Computed values

| compound | symmetry | case | method | remark | result | measured |
|---|---|---|---|---|---|---|
| BaPtAl3 | I4mm | - | r²SCAN | - | volume 22.2 Å³ per atom | - |
| Cu$_2$MgSnS$_4$ (copper magnesium tin sulfide) | Pmn2$_1$ | - | r²SCAN | - | magnetic moment 0.00 μB per atom | - |
| Cs2AgLuCl6 | Fm-3m | - | r2SCAN+rVV10 | - | formation energy -2.22 eV per atom | - |
| SrAgP (strontium silver phosphide) | P6$_3$/mmc | - | r²SCAN | - | density 5.38 g/cm³; energy above competing phases -56 meV/atom; cohesive energy 3.57 eV/atom | - |
| YAgZnP$_2$ (yttrium silver zinc phosphide) | P3m1 | gap: HSE06, wavelength: 589, thickness: 500 | r²SCAN | - | calculated Kane energy of the transition across the least direct gap 1.68 eV | - |
| YOI | C2/m | - | r2SCAN+D4 | - | magnetic moment 0.00 μB per atom | - |
| ordered Hg$_{0.75}$Cd$_{0.25}$Te | P$\bar{4}$3m | - | HSE | - | calculated band gap 0.33 eV | - |
| calcite-type ScBO3 | R-3c | - | HSE | - | calculated least direct gap 6.30 eV | - |
| δ-K$_3$AlF$_6$ | - | - | r²SCAN | - | density 2.75 g/cm³; energy above competing phases 18 meV/atom; cohesive energy 4.56 eV/atom | - |
| ZrRhSb | F-43m | element: Sb | r2SCAN+rVV10 | - | range of the isomer shifts of ¹²¹Sb's sites 0.00 mm/s; quadrupole coupling of ¹²¹Sb 0.00 mm/s | - |
| Mg2Zn3SeS4 | I-4m2 | - | phonons at Γ and the response to a field (r2SCAN) | - | static permittivity, as AMSET was given it 7.8; polar phonon's effective energy 42 meV | - |
| Hf2PdH2 | I4/mmm | - | GGA-PBEsol | - | coherence length without defects 66 nm; product of λ and the phonons' mean square energy 1313 meV²; spread of the superconducting gap over the Fermi surface 53 %; London penetration depth without defects 53 nm; logarithmic mean energy of the phonons that couple 10.3 meV | - |
| KCdAs (potassium cadmium arsenide) | P6$_3$/mmc | - | r2SCAN+rVV10 | - | density 4.33 g/cm³; energy above competing phases 33 meV/atom; cohesive energy 2.29 eV/atom | - |
| Li$_3$LaAs$_2$ (lithium lanthanum arsenide) | P$\bar{3}$m1 | - | r²SCAN | - | formation energy -1.18 eV per atom | - |
| SmPt₂Si₂ | P4/nmm | (201) surface | r²SCAN | - | work function 3.94 eV | - |
| K$_2$SiF$_6$ | P$\bar{3}$m1 | - | GGA-PBEsol | without LO-TO splitting | highest zone-center phonon 703 cm⁻¹ | K2SiF6 (cubic, Fm-3m): highest zone-centre phonon = 722 cm⁻¹ (powder, infrared and INS) |
| Cr$_3$Si (chromium silicide) | Pm$\bar{3}$n | - | isotropic Eliashberg theory in PBEsol | - | superconducting temperature by isotropic Eliashberg theory 0.2 K | - |
| NaInSe$_2$ (sodium indium selenide) | R$\bar{3}$m | - | HSE | - | calculated least direct gap 2.11 eV | - |
| NaZnP (sodium zinc phosphide) | P6$_3$/mmc | - | HSE | - | calculated band gap 1.93 eV | - |
| half-Heusler LiZnSb | - | - | r2SCAN+rVV10 | - | formation energy -0.42 eV per atom | - |
| L10 PtZn | - | - | GGA-PBEsol | - | logarithmic mean energy of the phonons that couple 12.1 meV; product of λ and the phonons' mean square energy 33 meV² | - |
| intermetallic Fe$_2$VAl | Fm$\bar{3}$m | - | r²SCAN | - | highest zone-centre line's slope with pressure 2.46 cm⁻¹ per GPa; highest zone-centre line's Grüneisen parameter 1.49; highest Raman-active line's slope with pressure 2.14 cm⁻¹ per GPa; least Grüneisen parameter of a zone-centre line above 50 cm⁻¹ 1.49; bulk modulus under hydrostatic pressure 239 GPa; highest vibration at Γ, without the longitudinal shift 394 cm⁻¹ | - |
| ScOBr | C2/m | - | HSE | - | calculated least direct gap 4.90 eV | - |
| Ba$_2$BiI (barium bismuth iodide) | R$\bar{3}$m | - | HSE | - | calculated least direct gap 1.47 eV | - |
| Tl2CdGeTe4 | I-42m | - | r2SCAN, of the electrons alone | - | refractive index 3.460; birefringence 0.088 | - |
| L12 ScAl$_3$ | - | - | r²SCAN | - | volume 17.1 Å³ per atom | - |
| L10 PtHg | - | - | r2SCAN with the coupling to phonons | - | Sommerfeld coefficient γ in r2SCAN 1.28 mJ/(mol K²) | - |
| Cs$_2$SiF$_6$ | Fm$\bar{3}$m | - | r²SCAN | without LO-TO splitting | highest zone-center phonon 718 cm⁻¹ | highest zone-centre phonon = 723 cm⁻¹ (powder, infrared absorption in Nujol mull) |
| cubic K$_2$LiAlF$_6$ | Fm$\bar{3}$m | - | HSE | - | calculated band gap 10.22 eV | - |
| antiperovskite La$_3$AlN | Pm$\bar{3}$m | - | GGA-PBEsol | - | ratio of the highest to the lowest resistivity by direction 1.00; phonon-limited resistivity at 300 K along the best direction 32.26 μΩ cm; resistivity at 300 K of a square wire 8 nm wide 46.7 μΩ cm; Drude lifetime of the electrons at 300 K 10.6 fs; plasma energy in PBEsol 3.78 eV; phonon-limited resistivity at 77 K by Ziman's formula 5.76 μΩ cm | - |
| Rb2PbF6 | P-3m1 | - | r²SCAN | without LO-TO splitting | highest zone-center phonon 510 cm⁻¹ | - |
| ZrAl | P4/mmm | - | GGA-PBE | - | formation energy -0.44 eV per atom | ZrAl (Cmcm): formation enthalpy = -106 kJ/mol, or -0.5493 eV/atom (Knudsen effusion) |